Calculated properties

When Al4P3As (Cm) is calculated with PBE+D3 (remark: doubtful), the effective mass of electrons is 0.33 m0.
When ScIn2AlO6 (R3) is calculated with SevenNet-l3i5+D3(BJ) (machine-learned potential), the Voigt–Reuss–Hill shear modulus is 79.77 GPa, the E_Hill is 207.3 GPa, the elastic stiffness c11 is 309.3 GPa, the elastic stiffness c12 is 145.6 GPa, the elastic stiffness c13 is 107.2 GPa and the elastic stiffness c33 is 234.5 GPa.
Experimentally, SiC (F-43m) has a shear modulus of 186 GPa (β), a Young's modulus of 410 GPa (β, whisker), a C11 of 395 GPa, a C12 of 142 GPa (cubic), a C44 of 251 GPa (3C, Brillouin spectroscopy) and a Poisson's ratio of 0.19 (β). When 3C-silicon carbide (F-43m) is calculated with MACE-MPA-0 (machine-learned potential), the Voigt–Reuss–Hill shear modulus is 159.0 GPa, the E_Hill is 383.5 GPa, the elastic stiffness c11 is 341.4 GPa, the elastic stiffness c12 is 155.3 GPa, the elastic stiffness c44 is 227.6 GPa and the polycrystalline Poisson's ratio ν (Hill average) is 0.206.
We ran PBE+SOC on a sheet of NaTa2S4 and found that its mean density of states in a window of roughly ±0.2 eV centred on E_F is 0.357 states/eV per atom.
When zinc silicon nitride (ZnSiN2) (R3m) (+1.2% isotropic strain within the (0001) plane) is calculated with PET-OMat-S+D3(BJ) (machine-learned potential), the lowest Γ-point phonon frequency excluding acoustic modes (imaginary reported as negative) is 173.6 cm^-1.
We ran HSE06 on a nanosheet of Pt3SSe5 (lattice parameters set to Sn3SSe5 values) and found that its computed E_gap is 1.8 eV.
We ran LDA (VWN) on SnWS2Se2 (P2/m) (under 4 GPa pressure) and found that its mean density of states in a window of roughly ±0.2 eV centred on E_F is 0.428 states/eV per atom.
We ran PBEsol on wurtzite SiGe (P6_3mc) and found that its heat of formation is 0.0 eV atom⁻¹.
We ran MACE-MPA-0 (machine-learned potential) on C54 titanium digermanide (Fddd) and found that its heat of formation is -0.4 eV atom⁻¹.
When In7AlN8 (Pm) (+1% biaxial strain in the (001) plane) is calculated with PBE, the computed E_gap is 0.0 eV.
When SiO2 (P3221) is measured, the C33 is 106.1 GPa (α (trigonal), single crystal, 298 K), the C44 is 58.2 GPa (quartz, trigonal, single crystal, 298 K), the Poisson's ratio is 0.077 (quartz), the longitudinal speed of sound is 5900 m/s (quartz), the transverse speed of sound is 4.09 km/s (295 K, Voigt-Reuss-Hill average of measured elastic constants) and the Debye temperature is 567 K (from elastic constants, from Voigt-Reuss-Hill speeds of measured elastic constants). We ran PBE on alpha-quartz SiO2 (P3221) and found that its elastic stiffness c33 is 99.66 GPa, its elastic stiffness c44 is 58.09 GPa, its polycrystalline Poisson's ratio ν (Hill average) is 0.073, its longitudinal sound velocity v_l (polycrystalline) is 6.113 km s⁻¹, its transverse sound velocity v_t of the polycrystalline aggregate is 4.149 km s⁻¹ and its Debye temperature from elastic wave velocities is 573.0 K.
We ran revPBE on MnRh (Pm-3m) (-2% biaxial strain in the (001) plane) and found that its magnetization M is 2.0 μB/atom.
When LiAlTi2O6 (Pmm2) is calculated with SevenNet-l3i5 (machine-learned potential), the lowest Γ-point phonon frequency excluding acoustic modes (imaginary reported as negative) is -43.66 cm^-1.
When Ti2W2Co5Ni (P4/mmm) is calculated with PBE, the magnetization M is 0.5 μB/atom.
We ran HSE06@PBE on Zn3S2Se (P3m1) (at 1.5 GPa) and found that its computed direct gap E_g,dir is 2.771 eV.
When BAlNP (R3m) (+1% isotropic strain within the (0001) plane) is calculated with HSE06@PBE, the computed direct gap E_g,dir is 2.502 eV.